DFT results

| formula | symmetry | system | method | remark | result | measured |
|---|---|---|---|---|---|---|
| Sn$_{3}$GeS$_{2}$Se$_{6}$ | P$\bar{3}$m1 | ε$_{biax}$ = +0.8% in the (0001) plane | PBE+D3(BJ) | - | energy relative to the unstrained cell 1.168 meV/atom; mean in-plane stress, positive in tension 0.952 GPa | - |
| FePt$_{3}$ | P4/mmm | ε$_{biax}$ = +0.75% in the (001) plane | MEAM (force field) | - | energy relative to the unstrained cell 1.104 meV/atom; mean in-plane stress, positive in tension 1.612 GPa | - |
| Mg$_{2}$CdZnS$_{4}$ | C2/m | - | PBEsol | doubtful | mean electronic relative permittivity 7.139; long-wavelength refractive index (mean over directions) 2.672 | - |
| Rb$_{2}$OsCl$_{3}$Br$_{3}$ | Fmm2 | - | PBEsol | - | net magnetic moment 0.2 μB/atom | - |
| NbWMo2Se8 | Imm2 | +1.5% biaxial strain in the (010) plane | PBE+D3(BJ) | - | volume 21 Å³/atom | - |
| Ag5Cl3I2 | Immm | +3% biaxial strain in the (001) plane | PBE | - | calculated smallest direct gap 0.921 eV | - |
| HfPtSi | F$\bar{4}$3m | - | GW (G₀W₀@PBE) | - | calculated band gap 1.7 eV | - |
| WMoO$_{6}$ | Imma | under uniaxial strain of +1.2% in the [001] direction | LDA | - | volume 14 Å³/atom | - |
| Cu$_{2}$ZnSnO$_{4}$ | P$\bar{3}$m1 | ε$_{biax}$ = +2.25% in the (0001) plane | PBEsol | - | spin polarisation near the Fermi level -43.57 %; largest spin moment on one atom 0.167 μB; energy relative to the unstrained cell 5.160 meV/atom; mean in-plane stress, positive in tension 2.863 GPa | - |
| CdCl2-type NiCl2 | R-3m | -1.5% biaxial strain in the (0001) plane | LDA+U | - | largest spin moment on one atom 1.671 μB | unstrained NiCl2 (R-3m): ordered moment 2.11 μB (for Ni) |
| La$_{3}$Ag$_{3}$Si$_{2}$Ge | P$\bar{6}$ | ε$_{biax}$ = -1% in the (0001) plane | PET-OMAD-S (machine-learned potential) | - | volume 22 Å³/atom | - |
| delafossite ScCuO$_{2}$ | R$\bar{3}$m | shear strain of +2.25% between the [11$\bar{2}$0] and [1$\bar{1}$00] directions | r2SCAN+D3(BJ) | doubtful | hole mass (harmonic mean over directions) 0.937 m_e | - |
| Cd5Hg3S4Se4 | R3m | - | revPBE+D3(BJ) | - | formation energy -0.4 eV/atom | - |
| YInGa$_{2}$N$_{4}$ | Pmmm | pressure: 10 GPa | PBEsol | - | longest distance from Y to its first shell of neighbours 2.260 Å; change in volume -4.839 % | - |
| hexagonal tungsten trioxide | P6/mmm | - | LDA | - | lattice constant a 7.376 Å; lattice constant c 3.791 Å; density 6.466 g/cm³; mean distance to the nearest neighbour 1.897 Å; shortest distance from W to another atom 1.896 Å | a = 7.298, c = 3.899 Å (powder, diffraction); WO3 (α): density 7.29 g/cm³ (theoretical (X-ray) density) |
| Ru$_{5}$Pt | P$\bar{6}$m2 | ε$_{biax}$ = -0.75% in the (0001) plane | r2SCAN | - | density of states within about 0.2 eV of the Fermi level 0.884 states/eV per atom; energy relative to the unstrained cell 3.307 meV/atom; mean in-plane stress, positive in tension -4.975 GPa | - |
| CsScF₄ | I4̄m2, tetragonal | - | PBEsol | doubtful | volume 20 Å³/atom | - |
| NiSi2 | Fm-3m | +1.5% biaxial strain in the (001) plane | LDA | - | volume 13 Å³/atom | unstrained NiSi2 (Fm-3m): volume 13.17 Å³/atom (diffraction) |
| Sc$_{4}$HfGeSi$_{2}$O$_{14}$ | Cm | - | MACE-MPA-0 (machine-learned potential) | - | volume 13 Å³/atom | - |
| GaAlO$_{3}$ | R3m | under uniaxial strain of -2% in the [1$\bar{1}$00] direction | PBE+D3(BJ) | - | lattice constant a 2.979 Å; lattice constant c 19.98 Å; density 4.630 g/cm³; mean distance to the nearest neighbour 1.848 Å; shortest distance from Ga to its first shell of neighbours 1.834 Å; longest distance from Ga to its first shell of neighbours 1.840 Å | - |
| NaZnO$_{4}$ | P2/m | - | PBEsol | without LO-TO splitting | highest zone-center phonon frequency 1044 cm-1 | - |
| Hf3V2S2Se8 | P3m1 | - | PBE+D3(BJ) | - | density of states within about 0.4 eV of the Fermi level 0.400 states/eV per atom; spin polarisation near the Fermi level 62.29 %; largest spin moment on one atom 1.217 μB | - |
| CoNi$_{2}$Si$_{6}$ | Immm | under uniaxial strain of +1% in the [010] direction | LDA | - | calculated band gap 0.0 eV | - |
| ScIn$_{3}$N$_{4}$ | Pm$\bar{3}$m | - | PBE | - | bulk modulus 167 GPa | - |